monoclinic intermetallic Pt$_2$Pd$_8$Bi [C2/m, monoclinic] was studied in r2SCAN, where its lattice parameter a equals 14.37 Å, its length of lattice vector b equals 3.998 Å, its c lattice constant equals 6.204 Å, its ρ equals 13.94 g cm⁻³, its average nearest-neighbor distance equals 2.759 Å and its β (conventional cell) equals 104.2 deg.
Within PBEsol, Zn$_{\mathrm{P}}$ in cubic ordered PuAs$_{0.75}$P$_{0.25}$ [Pm-3m, cubic] (site fraction 1/4) is found to have a lattice parameter a of 5.745 Å, a doped-site bond distance d$_{avg}$, averaged over the 6 nearest neighbours of 3.009 Å and a per-atom volume change ΔV/V$_0$ of 1.422 %.
Within r2SCAN, Bi$_{\mathrm{Sb}}$ in cubic barium strontium silver antimonide (BaSrAgSb) [F-43m, cubic] (site fraction 1/8) is found to have a lattice parameter a of 8.153 Å, a doped-site bond distance d$_{avg}$, averaged over the 8 nearest neighbours of 3.561 Å and a per-atom volume change ΔV/V$_0$ of 0.449 %.
rhombohedral hafnium tantalum carbide (HfTaC$_2$) [R-3m, rhombohedral] was studied in r2SCAN, where its lattice parameter a equals 3.207 Å and its c lattice constant equals 15.78 Å.
Within HSE06, orthorhombic HLa$_2$LiO$_3$ [Immm, orthorhombic] is found to have a lattice parameter a of 3.557 Å, a length of lattice vector b of 3.757 Å, a c lattice constant of 12.86 Å, a ρ of 6.447 g cm⁻³, an average nearest-neighbor distance of 2.113 Å and a minimum nearest-neighbour distance of 1.779 Å. In the lab, it shows a = 3.572, b = 3.764, c = 12.979 Å (on the paper's own axes) and a density of 6.4 g/cm³ (orthorhombic, approximate value).
Ti substituting for V (site 2 of 3) in ScV3Ru4 [P4/mmm] (1 in 12) was studied in r2SCAN, where its lattice parameter a equals 4.290 Å, its c lattice constant equals 6.096 Å, its doped-site bond distance d$_{avg}$, averaged over the 8 nearest neighbours equals 2.675 Å and its per-atom volume change ΔV/V$_0$ equals 0.533 %.
Within PBEsol, monoclinic gold copper germanide (Au$_8$CuGe$_2$) [C2/m, monoclinic] is found to have a lattice parameter a of 7.981 Å, a length of lattice vector b of 10.64 Å, a c lattice constant of 4.865 Å, a ρ of 15.84 g cm⁻³, an average nearest-neighbor distance of 2.731 Å and a β (conventional cell) of 115.1 deg.
Within r2SCAN, orthorhombic cobalt nickel silicide (CoNiSi) [Pnma, orthorhombic] is found to have a lattice parameter a of 4.924 Å, a length of lattice vector b of 3.648 Å, a c lattice constant of 6.991 Å, a ρ of 7.706 g cm⁻³, an average nearest-neighbor distance of 2.285 Å and an average nearest-neighbor distance around Co (CN = 13) of 2.511 Å. Measurements on CoNiSi (Pnma) find a = 4.964 Å (powder, Guinier X-ray diffraction, on the paper's own axes).